Compound & Symmetry & Case & Theory & Remark & Result & experiment \\
\hline
Na3Ga3Se4Te2 & - & ultrathin sheet & DFT-LDA & - & electronic density of states near the Fermi level (within about 0.2 eV) 0.331 states/eV per atom & - \\
Tl2LiGaF6 & Fm-3m & - & GGA-PBEsol & - & incompressibility 52 GPa & - \\
Rh3PtCu4 & P2/m & pressurized to 12 GPa & HSE06 hybrid DFT & - & calculated VBM–CBM gap 0.00 eV & - \\
Sc4AsSe3 & I4/mmm & - & HSE06 hybrid DFT & - & heat of formation -1.75 eV/atom & - \\
FeCoAl4O8 & F-43m & - & LDA+U & not the ground state & magnetization M 0.50 μB per atom & - \\
Sc4PtAg2Ga & R-3m & - & r2SCAN meta-GGA & - & incompressibility 102 GPa & - \\
B8 MgTe & - & ε_[1-100] = +0.5%, uniaxial & MACE-MPA-0+D3(BJ) (machine-learned potential) & - & volume 25.4 Å3/atom & unstrained MgTe (P63mc): volume 32.42 Å³/atom (diffraction) \\
BaSrIrO4 & Cmcm & - & r2SCAN meta-GGA & - & heat of formation -2.15 eV/atom & - \\
Ge2Mg2S3Te & Cm & - & GGA-PBEsol & - & conduction-band effective mass 0.35 m_0 & - \\
Ti5Al2C3 & R-3m & ε_[11-20] = +1%, uniaxial & PET-OMAD-S (machine-learned potential) & - & volume 13.0 Å3/atom & - \\
Mn4GaC2As & P-6m2 & - & MACE-MPA-0 (machine-learned potential) & - & heat of formation -0.13 eV/atom & - \\
Mg3Dy & Fm-3m & - & BLYP+U+SOC & not the ground state & magnetization M 1.29 μB per atom & - \\
Mg2Ir3Ga & R-3m & - & GGA-PBEsol & - & heat of formation -0.28 eV/atom & - \\
CaZn2O3 & P3m1 & pressurized to 12 GPa & GGA-PBEsol & doubtful & hole effective mass (harmonic mean over directions) 1.151 m_0 & - \\
PdCoIn4 & P4/mmm & - & GGA-PBEsol & - & volume 20.2 Å3/atom & - \\
alpha-Zn2V2O7 & - & same cell size and shape as Ni2V2O7 & HSE06 hybrid DFT & - & calculated VBM–CBM gap 3.99 eV & - \\
Pd2AlGe & P21/c & - & HISS+SOC & - & electronic density of states near the Fermi level (within about 0.4 eV) 0.200 states/eV per atom & - \\
NbMo & Imm2 & - & r2SCAN meta-GGA & - & electronic density of states near the Fermi level (within about 0.2 eV) 0.608 states/eV per atom & - \\
CdSn3Se2Te2 & R3m & same cell size and shape as CdPb3Se2Te2 & HSE06 hybrid DFT & - & calculated VBM–CBM gap 0.63 eV & - \\
Sc4BiTeSeS & P2/m & - & BEEF-vdW & doubtful: it includes the strain energy of another functional's geometry & heat of formation -1.26 eV/atom & - \\
C8H12S4 & P-1 & - & BEEF-vdW & doubtful & hole effective mass (harmonic mean over directions) 2.568 m_0 & - \\
TiCoSi & F-43m & - & r2SCAN meta-GGA & - & volume 14.2 Å3/atom & - \\
U2CoC2 & I4/mmm & - & HSE06 hybrid DFT & - & lowest zone-centre optic mode frequency (negative when imaginary) 94.04 cm⁻¹ & - \\
Zn2SnPbW2O12 & P-3 & same cell size and shape as Zn2SnGeW2O12 & M11 & - & calculated VBM–CBM gap 8.50 eV & - \\
Pb2Cd2SSe3 & Cm & pressurized to 1.5 GPa & PET-MAD-S 1.6+D3(BJ) (machine-learned potential) & - & volume 24.3 Å3/atom & - \\
Cs2Ca2PAs & I-4m2 & - & r2SCAN meta-GGA & - & energy relative to the P4mm ordering -0.524 meV per atom & - \\
Au2CdSiTe4 & I-42m & - & r2SCAN meta-GGA & - & volume 30.9 Å3/atom & - \\
PuAl3 & Pm-3m & - & r2SCAN meta-GGA & - & electronic density of states near the Fermi level (within about 0.4 eV) 0.912 states/eV per atom; largest atomic spin magnetic moment 4.932 μ_B & - \\
C7H8O2Te & P-1 & - & r²SCAN+D3(BJ) & - & maximum distance from O to its first-shell neighbors 1.430 Å & - \\
Au2Nb2SeS5 & Cm & - & GGA-PBEsol & - & heat of formation -0.67 eV/atom & - \\
VFe5S8 & Pm & under biaxial strain of -2.4% in the (001) plane & OFR2 & - & calculated VBM–CBM gap 0.00 eV & - \\
Sc2MnZrO6 & R3 & same cell size and shape as Sc2MnTiO6 & r2SCAN meta-GGA & - & average nearest-neighbor distance 2.024 Å; average Zr-site bond length (6 nearest neighbors) 2.090 Å & - \\